Computed values

At the DFT (PBEsol) level, intermetallic Y3Ni2Zn(101) surface in No. 123 (6.5 Å film) shows a work function of 3.50 eV.

According to r2SCAN meta-GGA, the neutral Te_{Hg} defect (next to 2 S and 2 Te) in Hg2 S1 Te3 Zn2 in No. 8 (32-atom cell, from the pure elements) has a formation energy of 1.64 eV.

Measurements on undoped Cd0.75Zn0.25O (alloy, Fm-3m) find an optical gap of 2.8 eV. According to r2SCAN meta-GGA, the Bi_{Cd} defect (site 1 of 2) in ordered Cd0.75Zn0.25O in No. 31 (1 in 12) has a calculated widest gap near the Fermi level of 1.032 eV and a calculated gap between filled and empty levels of 0.000 eV.

At the PET-MAD-S 1.6 (machine-learned potential) level, the neutral v_{Ru} defect (next to 6 Ru, 1 Sc and 7 Sn) in intermetallic ScRu3Sn2 in No. 164 (36-atom cell, from the pure elements) shows a formation energy of 0.73 eV.

According to r²SCAN+D3(BJ), ordered CaGa1.5Al0.5(010) surface in No. 8 (4.5 Å film) has a surface energy of 1.11 J/m².

According to DFT (PBEsol), a neutral Nb vacancy in Nb2Cr in I4/mmm (27-atom cell) has a density of states within about 0.4 eV of the Fermi level of 1.148 states/eV per atom.

At the SevenNet-0 (machine-learned potential) level, the (110) surface plane of cesium lutetium silver fluoride (Cs2LuAgF6) in No. 225 (9.7 Å film) shows a surface energy of 0.27 J/m².

According to LDA+U, Cl4 Cs2 O2 Pu1(001) surface in No. 12 (17.7 Å film) has a net magnetic moment of 0.22 μB per atom.

According to r2SCAN meta-GGA, the (110) surface of Hf4IrAu in P4/mmm (4.6 Å film) has a mean distance to the nearest neighbour of 2.684 Å, a distance between the film's outermost nuclei of 2.197 Å and a shortest distance between two atoms of 2.618 Å.

At the DD-r²SCANH level, CsRbAgSb in P21/m shows a calculated widest gap near the Fermi level of 2.124 eV and a calculated gap between filled and empty levels of 2.124 eV.

According to rVV10, the Br_{Se} defect (site 3 of 5) in ordered GeS0.125Se0.875 in No. 6 (1 in 14) has a substitution energy of 0.16 eV.

According to HSE06 hybrid DFT, the neutral Cu_{i} defect in As1 Br6 Cs2 Na1 in No. 225 (30-atom cell, from the pure elements) (remark: doubtful: it includes the strain energy of another functional's geometry) has a formation energy of 1.03 eV.